Calculated properties

- BeZnGe<sub>2</sub>As<sub>4</sub> [I-4]: WC volume per atom 21 A^3/atom
- BaMn<sub>2</sub>Sb<sub>2</sub> [I4/mmm], uniaxial [100] strain of +3%, laterally clamped: MS-B86bl (remark: not the ground state) density of states within about 0.2 eV of the Fermi energy 0.727 states/eV per atom, spin polarization ratio near the Fermi energy -36.13 %, largest atomic spin magnetic moment 3.813 Bohr magnetons [lab value: BaMn2Sb2 (I4/mmm): ordered moment 3.83 μB (for Mn, at 6 K, by neutron diffraction, on a single crystal)]
- Ti<sub>5</sub>TaAl<sub>2</sub>C<sub>4</sub> [P-3m1]: r²SCAN basal-plane ρ<sub>e</sub>-ph at 300 K 23.90 micro-ohm cm, e-ph resistivity at 300 K (I ∥ c) 58.29 micro-ohm cm, electron-phonon interaction constant lambda 0.267, electron mean free path λ (300 K) 7.845 nm
- ordered Mg<sub>0.5</sub>Cd<sub>0.5</sub>Te<sub>0.5</sub>S<sub>0.5</sub> [Pm]: GGA-PBEsol formation energy per atom -0.7 eV atom⁻¹
- ordered Sn<sub>0.5</sub>Ge<sub>0.5</sub>O [P2<sub>1</sub>]: GGA-PBEsol volume per atom 16 A^3/atom
- Sc<sub>2</sub>Ta<sub>3</sub>TiFe<sub>6</sub> [I4mm]: PET-OMat-S (machine-learned potential) B<sub>0</sub> 168 GPa
- SrPb<sub>4</sub>SeS<sub>4</sub> [Imm2]: MACE-MPA-0 (machine-learned potential) G<sub>H</sub> 23.99 GPa, aggregate Young's modulus Y (VRH) 61.61 GPa, highest Γ-point phonon frequency of the simulation cell 249.1 1/cm, enthalpy of mixing ΔH<sub>mix</sub> from the Immm end members SrPb<sub>4</sub>Se<sub>5</sub> and SrPb<sub>4</sub>S<sub>5</sub> -2.628 meV/atom, VRH Poisson's ratio 0.284, polycrystalline longitudinal elastic wave velocity v<sub>l</sub> 3.455 km/s
- 3R-MoSSe, (0001) biaxial strain, ε = +1.5%: PBE0 calculated minimum direct band gap 2.568 eV
- α-manganese selenide: GGA-PBEsol (remark: not the ground state) density of states within about 0.2 eV of the Fermi energy 0.609 states/eV per atom, ⟨v<sub>F</sub>⟩ 5.540 10⁵ m/s, spin polarization ratio near the Fermi energy -25.08 %, largest atomic spin magnetic moment 3.961 Bohr magnetons
- Ru<sub>2</sub>CuAl<sub>3</sub> [Cmmm], external pressure of 2.5 GPa: HSE (remark: without LO-TO splitting) maximum zone-center phonon frequency (no LO-TO splitting) 401 1/cm
- PbLa<sub>2</sub>SnO<sub>6</sub> [R3]: r2SCAN+rVV10 calculated minimum direct band gap 3.224 eV
- fluorite ceria, uniaxial [110] strain of +2.4%, laterally clamped: EV93 calculated band gap E<sub>g</sub> 1.9 eV [lab value: unstrained CeO2 (cubic, Fm-3m): band gap 3.2 eV]
- ZrRuCoSi<sub>2</sub> [I-4m2]: GGA-PBEsol B<sub>0</sub> 201 GPa
- SrPbTeO6 [P312]: r2SCAN+rVV10 directionally averaged hole effective mass (harmonic mean) 4.418 m₀
- Gd<sub>2</sub>CN<sub>2</sub>O<sub>2</sub> [P-3m1]: DD-RSH-CAM calculated band gap E<sub>g</sub> 5.8 eV
- K4Ba4As3P [P-43m]: MACE-MPA-0 (machine-learned potential) volume per atom 39 A^3/atom